Simulation summary

crystal & space group & system & theory & remark & result & experiment \\
\hline
ScZnGaSi & Pmmm & - & mBEEF & - & cell volume per atom 16.2 Å^3/atom & - \\
Nb$_{2}$Pt & I4/mcm & - & r²SCAN+rVV10 & - & density of states within about 0.2 eV of the Fermi energy 0.854 states/eV per atom & - \\
Zr$_{2}$VCr & R$\bar{3}$m & on the lattice of Zr2VMo & rev-vdW-DF2 & - & net magnetic moment μ 0.39 μB per atom & - \\
PbO (lead monoxide) & Pnma & at 3 GPa & r²SCAN+rVV10 & - & cell volume per atom 17.3 Å^3/atom & PbO (P4/nmm) at ambient pressure: volume 19.83 Å³/atom (295 K, diffraction) \\
MgS (magnesium sulphide) & P4$_{2}$/mnm & -2% biaxial strain in the (110) plane & r2SCAN & - & strain energy per atom 6.080 meV/atom; avg. in-plane stress (+ = tension) -2.066 GPa & - \\
AgZn$_{3}$InTe$_{5}$ & P1 & - & PBEsol & - & directionally averaged hole effective mass (harmonic mean) 0.173 m₀ & - \\
AgCu5 & P4/mmm & - & EAM (force field) & without LO-TO splitting & highest phonon wavenumber at q = 0 (without LO–TO splitting) 253 cm^-1 & - \\
PbAlBHfSe$_{6}$ & R3 & - & LAK & doubtful: the cell and its end members may not have kept one structure & excess enthalpy over a mechanical mixture of R$\bar{3}$ PbB$_{2}$HfSe$_{6}$ and R$\bar{3}$ PbAl$_{2}$HfSe$_{6}$ 47.12 meV/atom & - \\
RhCuTe$_{4}$ & P2/m & - & PBEsol & - & compression modulus 48 GPa & - \\
Sc$_{3}$RuPt$_{2}$ & P4/mmm & - & r2SCAN & - & E$_{f}$ -1.15 eV per atom & - \\
ordered GaMo$_{0.5}$W$_{0.5}$O$_{4}$F & P$\bar{4}$m2 & -0.8% uniaxial strain along [100] & HSE06 & - & cell length c 4.066 Å; ρ 5.253 g/cm^3; average distance from each atom to its closest neighbor 1.801 Å; min. F–1NN distance 1.917 Å; maximum first-shell F–neighbour separation r$_{max}$ 2.149 Å; mean strain normal to the load axis 0.446 % & - \\
TiAs$_{2}$O$_{6}$F$_{2}$ & P$\bar{3}$ & - & r²SCAN+D3(BJ) & doubtful & electron effective mass m* 2.28 m₀ & - \\
ordered Ba$_{0.5}$Sr$_{0.25}$Ca$_{0.25}$ & Cmmm & - & OFR2 & - & density of states within about 0.2 eV of the Fermi energy 1.313 states/eV per atom & - \\
wolframite nickel(II) tungstate & - & -2% biaxial strain in the (001) plane & PBEsol+SOC & not the ground state & max. atomic spin moment m$_{s}$ 1.525 μB; magnitude of the largest atomic orbital magnetic moment 0.158 μB & NiWO4 (P2/c): ordered moment 2.25 μB (for Ni, by neutron diffraction, on a single crystal) \\
SrMgAuSiGe & C222$_{1}$ & - & optPBE-vdW & - & density of states within about 0.4 eV of the Fermi energy 0.246 states/eV per atom; excess enthalpy over a mechanical mixture of I$\bar{4}$m2 SrMgAuSi$_{2}$ and I$\bar{4}$m2 SrMgAuGe$_{2}$ 0.424 meV/atom & - \\
Rb$_{2}$LiRhBr$_{6}$ & P$\bar{3}$m1 & +2% uniaxial strain along [11-20] & r2SCAN & - & mean strain normal to the load axis -0.405 % & - \\
MgZn$_{2}$Ir & Fm$\bar{3}$m & - & r²SCAN+SOC & - & E$_{f}$ -0.29 eV per atom & - \\
BaCu$_{2}$As$_{2}$ & P4/nmm & - & HISS & - & lowest optical phonon frequency at Γ (imaginary shown as negative) 70.03 cm^-1 & - \\
MgTe (magnesium telluride) & R3m & - & r2SCAN & - & transverse wave speed c$_{T}$ in a polycrystalline solid 1.904 km/s; Debye temperature Θ$_{D}$ from the average sound velocity 197.0 K & - \\
ZnRhF$_{6}$ & R$\bar{3}$ & +2.4% biaxial strain in the (0001) plane, other dimensions held & SevenNet-0 (machine-learned potential) & without LO-TO splitting & highest phonon wavenumber at q = 0 (without LO–TO splitting) 586 cm^-1 & - \\
Zr$_{2}$RuZn & P4/mmm & - & HSE06 & - & E$_{f}$ -0.55 eV per atom & - \\
PbCd5S6 & R3 & - & SevenNet-0 (machine-learned potential) & - & compression modulus 47 GPa & - \\
W$_{3}$Al$_{4}$ & I4/mmm & - & HSE06 & - & cell volume per atom 15.3 Å^3/atom & - \\
ordered Ba$_{0.75}$Sr$_{0.25}$C$_{2}$ & C2 & +5.4% shear strain between [100] and [010] & HSE06 & - & calculated smallest valence-to-conduction band gap at the same k-point 3.582 eV; strain energy per atom 5.589 meV/atom; shearing stress (τ) 1.456 GPa & - \\
CaMgAg & I4mm & - & PBEsol & - & elastic tensor component C$_{33}$ 48.73 GPa; elastic tensor component C$_{44}$ 27.80 GPa; isotropically averaged Drude plasma energy 5.247 eV; ħω_p,ab 5.370 eV; free-carrier plasma energy in the c direction 4.993 eV; product of resistivity and electron mean free path, averaged over directions 13.74 10⁻¹⁶ Ω m² & - \\
ordered TaSnS$_{3.5}$Se$_{0.5}$ & P3m1 & - & LDA & - & calculated bandgap energy 0.00 eV & - \\
In$_{2}$Ga$_{2}$NSb$_{3}$ & P3m1 & - & PET-OMAD-S (machine-learned potential) & without LO-TO splitting & highest phonon wavenumber at q = 0 (without LO–TO splitting) 493 cm^-1 & - \\
Ti$_{2}$Au$_{3}$ & C2/m & - & PBEsol & - & density of states within about 0.2 eV of the Fermi energy 1.014 states/eV per atom; spin polarisation in the vicinity of the Fermi level 30.81 %; max. atomic spin moment m$_{s}$ 0.566 μB & - \\
CsLiGeF$_{6}$ & P312 & - & PBEsol+D3(BJ) & - & E$_{f}$ -2.82 eV per atom & - \\
Sr$_{2}$NbO$_{4}$ & I4/mmm & at 5 GPa & r²SCAN+D3(BJ) & - & cell volume per atom 14.0 Å^3/atom & - \\
Rb$_{2}$AuF & R$\bar{3}$m & - & PBEsol & - & electron effective mass m* 0.43 m₀ & - \\
ScGe2InSeS4 & Cm & - & MACE-MPA-0 (machine-learned potential) & - & E$_{f}$ -0.69 eV per atom & - \\